NbLuO₄ (space group P2/c) / r2SCAN+D3(BJ) / low-frequency dielectric constant: 17.4 [measured: NbLuO4 (C2/c): static permittivity = 17.4 (ceramic, microwave frequency (GHz))]
PdFeOTe (space group P4/nmm), at 1.5 GPa / PBEsol / average DOS within approximately ±0.2 eV of the Fermi level: 0.793 states/eV per atom / spin polarization ratio near the Fermi energy: -38.72 % / max. atomic spin moment m_s: 2.687 μB
CuSe (space group Pmmn) / HSE06+D3(BJ) / calculated energy band gap: 0.00 eV
SiBr4 (space group I-42m), at 4 GPa / r2SCAN+D3(BJ) (remark: without LO-TO splitting) / top zone-centre optical mode: 487 cm⁻¹
AuIr₂Mg₆ (space group P3̄m1) / SCAN / volume per atom: 16.5 Å^3/atom
Hf3TiZr4N2 (space group Fmmm) / PET-MAD-S 1.6 (machine-learned potential) / heat of formation: -0.74 eV/atom
Cu2SnS3 (space group Cc) / r²SCAN (remark: without LO-TO splitting) / top zone-centre optical mode: 354 cm⁻¹
CuLa₃Ge₃ (space group Imm2), -2% biaxial strain in the (001) plane / PBEsol / volume per atom: 23.3 Å^3/atom
HgSnS₂ (space group P3m1), +1.5% uniaxial strain along [11-20] / HSE06 (remark: doubtful: two programs disagree under PBEsol) / calculated E_g^dir: 0.926 eV
SnAlV₄C₂ (space group P6̄m2) / PET-MAD-S 1.6 (machine-learned potential) / volume per atom: 12.7 Å^3/atom
CdSiPBi (space group I2₁2₁2₁), -1.2% uniaxial strain along [010] / PET-OMat-S (machine-learned potential) / energy relative to the unstrained structure: 0.537 meV per atom / uniaxial tensile stress (negative in compression): -0.503 GPa
AlBP2 (space group P-4m2), -0.5% uniaxial strain along [110] / r2SCAN+D3(BJ) / calculated energy band gap: 0.84 eV
MgIn2GeN4 (space group I-42m), -0.5% biaxial strain in the (100) plane / r²SCAN (remark: without LO-TO splitting) / top zone-centre optical mode: 698 cm⁻¹
R-Nb₂O₅, -2% uniaxial strain along [001] / PBEsol / energy relative to the unstrained structure: 4.379 meV per atom / uniaxial tensile stress (negative in compression): -5.349 GPa
ZnNiMg (space group Imma), on the lattice of MgIrZn / PBEsol / average DOS within approximately ±0.2 eV of the Fermi level: 0.440 states/eV per atom / Drude plasma energy ħω_p averaged over directions: 4.963 eV / product of resistivity and electron mean free path, averaged over directions: 12.55 10⁻¹⁶ Ω m²
Ga₂Al₃CuO₈ (space group Imm2) / MACE-MPA-0 (machine-learned potential) / transverse sound velocity v_t of the polycrystalline aggregate: 4.099 km s⁻¹ / Debye temperature from elastic wave velocities: 633.1 K
W₂TiZrSi₂ (space group P4mm) / PET-MAD-S 1.6 (machine-learned potential) (remark: doubtful: the cell is unstable against strain in DFT) / C11: 207.3 GPa / C12: 277.2 GPa / C13: 77.74 GPa / C33: 391.5 GPa / C44: 83.96 GPa
B₅P₂As₂Sb (space group Imm2) / PBEsol / calculated energy band gap: 0.42 eV
In2AlGaB2N6 (space group P1) / PBEsol / heat of formation: -0.57 eV/atom
Li2RhSb (space group F-43m) / HSEsol / calculated energy band gap: 0.00 eV
velikite (SnHgCu₂S₄), +2% uniaxial strain along [110], other dimensions held / HSE06 / calculated E_g^dir: 0.668 eV [measured: unstrained SnHgCu2S4 (I-42m): band gap = 0.9 eV (powder, diffuse reflectance)]
CdTe₅ (space group P2/m) / HSE06 / average DOS within approximately ±0.4 eV of the Fermi level: 0.348 states/eV per atom
GaTiAs (space group P4/nmm) / PET-OMat-S (machine-learned potential) / heat of formation: -0.48 eV/atom
HfTaNbRu3 (space group P4mm) / HSE06 (remark: doubtful: it includes the strain energy of another functional's geometry) / heat of formation: -0.58 eV/atom
CdSr₂O₃ (space group I4/mmm) / AM05 / C33: 177.3 GPa / C44: 51.15 GPa / ν (Hill average): 0.261 / longitudinal sound speed in the polycrystalline material: 5.290 km s⁻¹ / transverse sound velocity v_t of the polycrystalline aggregate: 3.009 km s⁻¹ / Debye temperature from elastic wave velocities: 397.3 K
MoAs₂ (space group C2/m) / PET-MAD-S 1.6 (machine-learned potential) / lowest zone-center optical phonon frequency (negative if imaginary): 139.8 cm⁻¹
Cu₂MgSiS₄ (space group Pmn2₁), +1.5% biaxial strain in the (001) plane, other dimensions held / r²SCAN / low-frequency dielectric constant: 8.2
Pb₅SeTe₄ (space group R3m) / r2SCAN+rVV10 / volume per atom: 42.5 Å^3/atom
V₂WTaGe₂ (space group P4mm) / r²SCAN (remark: doubtful: the cell and its end members may not have kept one structure) / alloy formation enthalpy from the P4/nmm parent compounds TaVGe and WVGe: 3.724 meV per atom
Cu₂SiS₃ (space group Cmc2₁), +2.25% biaxial strain in the (010) plane / r2SCAN-L / volume per atom: 18.0 Å^3/atom
In₂YKI₆ (space group R3) / r²SCAN / heat of formation: -1.34 eV/atom
CoRu₃Nb₂ (space group R3̄m) / r²SCAN (remark: without LO-TO splitting) / top zone-centre optical mode: 313 cm⁻¹